DFT results

Q: What does GLLB-SC give for Sr2TiSnO6 (space group #87) (under uniaxial strain of +3% in the [110] direction, other dimensions fixed)?
A: The calculated band gap is 4.72 eV.

Q: What does SevenNet-0 (machine-learned potential) give for BaSrPb2O6 (space group #123)?
A: The ΔE_f is -1.69 eV/atom.

Task: estimate the DFT (r2SCAN) result for ZrTi3N4 (space group #65) (+2% [100] uniaxial strain).
Answer: lattice parameter along the a axis 6.277 Å, b lattice parameter 12.21 Å, lattice constant c 4.333 Å, density ρ 5.820 g/cm^3, avg. NN distance r_NN 2.143 Å and shortest Zr–neighbor distance in the first coordination shell 2.167 Å

Q: What does DFT-PBE give for BaPbHfZrO6 (space group #47) (remark: doubtful)?
A: The harmonic mean of the directional hole effective masses is 1.656 m0.

Task: estimate the DFT-PBEsol result for Cs2HgBiF6 (space group #225) (at p = 2 GPa).
Answer: density of states at the Fermi level 0.334 states/eV per atom

Q: What does DFT-PBEsol give for Sn2Ge3Se5 (space group #12)?
A: The shortest Sn–neighbor distance in the first coordination shell is 2.861 Å and the maximum first-shell bond length around tin is 2.962 Å.

Task: estimate the DFT (r2SCAN) result for ScInAlN3 (space group #156).
Answer: lattice parameter along the a axis 3.125 Å, lattice constant c 30.53 Å, density ρ 5.887 g/cm^3, avg. NN distance r_NN 2.180 Å, shortest Sc–neighbor distance in the first coordination shell 2.207 Å and maximum first-shell bond length around scandium 2.231 Å

Task: estimate the AM05 result for TiNi (space group #187) (same cell size and shape as TiCu).
Answer: density of states within about 0.2 eV of the Fermi energy 1.626 states/eV per atom, average band velocity magnitude at E_F 2.459 10⁵ m/s and largest atomic spin magnetic moment 0.000 Bohr magnetons

Q: What does GFN1-xTB (tight binding) give for In3Ga4P7 (space group #160) (-4.5% biaxial strain parallel to (0001))?
A: The strain energy per atom is 45.06 meV atom⁻¹ and the mean biaxial stress (tension positive) is -7.130 GPa.

Task: estimate the PET-OMat-S (machine-learned potential) result for TaW2Ge3Si3 (space group #107).
Answer: mean atomic volume 14.9 Å^3/atom

Q: What does DFT-PBE give for Ti2TaVS8 (space group #35) (+0.5% biaxial strain parallel to (100))?
A: The density of states within about 0.4 eV of the Fermi energy is 0.446 states/eV per atom, the degree of spin polarisation around E_F is 42.45 % and the largest atomic spin magnetic moment is 1.433 Bohr magnetons.

Task: estimate the DFT (r2SCAN) result for Zn6S5Se (space group #156).
Answer: calculated band gap 2.25 eV

Q: What does DFT-PBE give for BAlSb2 (space group #115) (under uniaxial strain of +2.4% in the [110] direction, other dimensions fixed) (remark: without LO-TO splitting)?
A: The highest phonon wavenumber at q = 0 (without LO–TO splitting) is 493 cm^-1.

Task: estimate the PET-OMAD-S (machine-learned potential) result for Y2Sc2InGa2N7 (space group Imm2).
Answer: mean atomic volume 11.8 Å^3/atom

Task: estimate the DFT (LDA) result for Ag2BiAsO6 (space group #146) (same cell size and shape as Ag2BiSbO6) (remark: doubtful).
Answer: density of states within about 0.2 eV of the Fermi energy 0.246 states/eV per atom

Q: What does PBE0@PBE give for LaYO3 (space group #156) (at p = 10 GPa)?
A: The calculated band gap is 6.62 eV.

Q: What does MEAM (force field) give for FeCoNi2 (space group Pmmm) (remark: not the ground state)?
A: The mean atomic volume is 11.3 Å^3/atom.

When Si3N4 (amorphous) is measured, the electron mass is 0.5 m_e (film, approximate value).
Task: estimate the DFT (LDA) result for alpha-Si3N4 (space group P31c).
Answer: average electron effective mass 0.69 m0

As measured, K2PtBr6 (Fm-3m) has a volume of 30.80 Å³/atom (diffraction).
Task: estimate the DFT-PBE result for vacancy-ordered double perovskite K2PtBr6 (space group Fm-3m).
Answer: mean atomic volume 32.8 Å^3/atom

Task: estimate the SevenNet-0+D3(BJ) (machine-learned potential) result for W4Se5Te3 (space group P3m1).
Answer: elastic stiffness constant C44 8.76 GPa and Poisson's ratio (Voigt–Reuss–Hill average) 0.354

Task: estimate the DFT-PBE result for RuCo2NiSi8 (space group #160) (-1% [0001] uniaxial strain).
Answer: average strain perpendicular to the loading direction 0.310 %

Q: What does MACE-MPA-0 (machine-learned potential) give for Pb2ZrSnO6 (space group #123)?
A: The mean atomic volume is 14.4 Å^3/atom.

Q: What does DFT (LDA) give for Al2PAs (space group #115) (same cell size and shape as Ga2PAs)?
A: The avg. NN distance r_NN is 2.370 Å and the average distance from the Al site to its 4 nearest neighbors is 2.383 Å.

Task: estimate the PET-MAD-S 1.6+D3(BJ) (machine-learned potential) result for tetragonal Cu2HgI4 (-2.4% [110] uniaxial strain).
Answer: strain energy per atom 2.012 meV atom⁻¹ and tension-positive uniaxial stress -0.845 GPa

Q: What does DFT (r2SCAN) give for Mg2Sn2GeO8 (space group #12)?
A: The ΔE_f is -2.14 eV/atom.

Q: What does LAK give for LaLuY2O6 (space group #6) (-2% [010] uniaxial strain)?
A: The calculated min. direct gap is 4.507 eV.

Q: What does r2SCAN+D3(BJ) give for SnGeSe4 (space group P-3m1) (-2.4% uniaxial strain along [0001])?
A: The average strain perpendicular to the loading direction is 0.245 %.

Q: What does DFT (LDA) give for a freestanding sheet of TiSe2?
A: The density of states within about 0.2 eV of the Fermi energy is 0.312 states/eV per atom.

Q: What does DFT-PBE give for SnZn5S6 (space group #156)?
A: The calculated min. direct gap is 0.945 eV.

Q: What does r2SCAN+D3(BJ) give for Mo2SSe3 (space group #44) (+2% biaxial strain parallel to (010))?
A: The harmonic mean of the directional hole effective masses is 0.757 m0.

Q: What does DFT-PBE give for CdZnO2 (space group Pmc21) (+2% uniaxial strain along [001])?
A: The maximum first-shell bond length around oxygen is 2.247 Å and the average strain perpendicular to the loading direction is -0.693 %.

Task: estimate the DFT-PBE result for B2NP (space group #156).
Answer: elastic stiffness constant C13 55.38 GPa, elastic stiffness constant C33 643.7 GPa and elastic stiffness constant C44 166.8 GPa